Benchmark for MnP4O11 (P-1)

Volume
- calculated, r²SCAN+U: 13.06 Å³/atom
- expt.: 12.91 Å³/atom (diffraction)